First-principles data

Compound  Space group  System  observed  Functional  Remark  Result
spinel magnesium orthogermanate  -  point defect Si_Ge, 1 in 8  Mg2GeO4 (spinel, Fd-3m): optical gap = 5.1 eV (film, spectroscopic ellipsometry)  HSE  -  calculated largest gap near EF 5.380 eV; calculated energy separation between the highest filled and lowest empty states 5.380 eV
sillimanite (Al2SiO5)  Pnma  Au substituting for Al (4-fold site), 1 in 8  undoped Al2SiO5 (Pnma): band gap = 9.1 eV (single crystal, XPS valence edge plus core-level electron energy loss onset)  DD-r²SCANH  -  calculated largest gap near EF 4.295 eV; calculated energy separation between the highest filled and lowest empty states 3.541 eV
K3H2F  #139  point defect Cl_F, 1 in 9  -  GGA-PBEsol  -  calculated largest gap near EF 3.782 eV; calculated energy separation between the highest filled and lowest empty states 3.782 eV
In5Ga3N8  Pm  neutral Ga-on-In antisite (site 3 of 5), 32-atom cell  -  r²SCAN  -  calculated largest gap near EF 0.557 eV; calculated energy separation between the highest filled and lowest empty states 0.557 eV
MoZnN2  #186  -  -  HSE  -  calculated largest gap near EF 0.568 eV; calculated energy separation between the highest filled and lowest empty states 0.568 eV
BiSbTe2Se  -  neutral point defect Se_Sb (next to 1 Se and 5 Te) in a sheet, 20-atom cell  -  r²SCAN  -  calculated largest gap near EF 0.627 eV; calculated energy separation between the highest filled and lowest empty states 0.000 eV
Al6BP7  R3m  -  -  DSH  -  calculated largest gap near EF 2.055 eV; calculated energy separation between the highest filled and lowest empty states 2.055 eV
MgSiO3 post-perovskite  Cmcm  -  MgSiO3 (enstatite, Pbca): band gap = 8.8 eV (300 K, normal-incidence specular reflectance)  sX-LDA  -  calculated largest gap near EF 6.824 eV; calculated energy separation between the highest filled and lowest empty states 6.824 eV
CsGaSe2  C2/c  neutral Cs vacancy, 32-atom cell  -  HSE  doubtful: the k-mesh, or the interpolation on it, may be too coarse  calculated largest gap near EF 3.225 eV
ZnHg2Mg3Te6  #156  -  -  B3LYP  -  calculated largest gap near EF 1.340 eV; calculated energy separation between the highest filled and lowest empty states 1.340 eV
CuBa2O2F  #166  -  -  sX-LDA  -  calculated largest gap near EF 3.827 eV; calculated energy separation between the highest filled and lowest empty states 3.827 eV
Sc2Ba2O5  #55  point defect Pb_Ba, 1 in 8  -  r²SCANh  -  calculated largest gap near EF 3.767 eV; calculated energy separation between the highest filled and lowest empty states 3.767 eV
BiSb5Te9  P3m1  neutral Te vacancy (site 1 of 9), 45-atom cell  -  PBE0  -  calculated largest gap near EF 0.787 eV; calculated energy separation between the highest filled and lowest empty states 0.787 eV
FeAcNaH6  #156  neutral point defect V_Ac, 54-atom cell  -  HSE  -  calculated largest gap near EF 2.418 eV; calculated energy separation between the highest filled and lowest empty states 2.418 eV; net spin magnetization integrated over the cell 3 Bohr magnetons; maximum spin magnetic moment on a single atom 0.937 Bohr magnetons
SnMg2GeN4  #31  -  -  r²SCANh  -  calculated largest gap near EF 2.702 eV; calculated energy separation between the highest filled and lowest empty states 2.702 eV
AuScO3  #65  neutral point defect Sc_Au (site 1 of 2), 30-atom cell  -  r²SCAN0  -  calculated largest gap near EF 3.890 eV; calculated energy separation between the highest filled and lowest empty states 3.890 eV